{"compound": "Rb3SeO4F", "space_group": "I4/mcm", "method": "PBEsol", "theoretical band gap [eV]": 4.1}
{"compound": "YScGa2N4", "space_group": "I-4m2", "method": "PBEsol", "theoretical band gap [eV]": 1.4}
{"compound": "Ag2ZnAsSeS3", "space_group": "Cm", "system": "Cm order with 50% unlike pairs", "method": "HSE06", "remark": "doubtful: the cells may differ in a second way, such as a distortion that only some of them made, so their differences needn't come from the stated change", "theoretical band gap [eV]": 0.5}
{"compound": "teepleite (Na2H4BO4Cl)", "method": "PBEsol", "theoretical band gap [eV]": 4.6}
{"compound": "Hf3TaS5Te3", "space_group": "P3m1", "method": "HSE06", "theoretical band gap [eV]": 0.0}
{"compound": "ordered Ba0.5Ca0.5TiO3", "space_group": "Pmm2", "method": "GW (G0W0 from r2SCAN)", "theoretical band gap [eV]": 4.0}
{"compound": "K2RuCl6", "space_group": "P-3m1", "method": "PBEsol", "theoretical band gap [eV]": 0.0}
{"compound": "TiNb3SSe7", "space_group": "P3m1", "method": "HSE06+D3(BJ)", "theoretical band gap [eV]": 0.0}
{"compound": "Ir2NiCu2Al5", "space_group": "Cm", "method": "HSE12s", "theoretical band gap [eV]": 0.0}
{"compound": "Na2NiO3", "space_group": "C2/m", "method": "HSE06", "theoretical band gap [eV]": 2.4}
{"compound": "HfZrO4", "space_group": "P-4m2", "system": "-1.2% biaxial strain in the (001) plane", "method": "HSE06@PBE", "theoretical band gap [eV]": 6.4}
{"compound": "ordered Mg0.5Cd0.25Zn0.25O", "space_group": "P3m1", "system": "-1.2% (0001) biaxial strain", "method": "HSE06", "theoretical band gap [eV]": 2.2}
{"compound": "PtV2Ge4", "space_group": "R-3m", "system": "keeping the PtNi2Ge4 lattice", "method": "r2SCAN+rVV10", "theoretical band gap [eV]": 0.0}
{"compound": "gamma-glycine (C2H5NO2)", "system": "at 2 gigapascals", "method": "rVV10", "theoretical band gap [eV]": 4.8, "measured": "C2H5NO2 (P31) at ambient pressure: optical gap 4.86 eV (UV-vis transmission)"}
{"compound": "Sc5FePd4", "space_group": "P4/mmm", "method": "LDA (VWN)", "theoretical band gap [eV]": 0.0}
{"compound": "Hf3In", "space_group": "P6_3/mmc", "method": "PBEsol", "theoretical band gap [eV]": 0.0}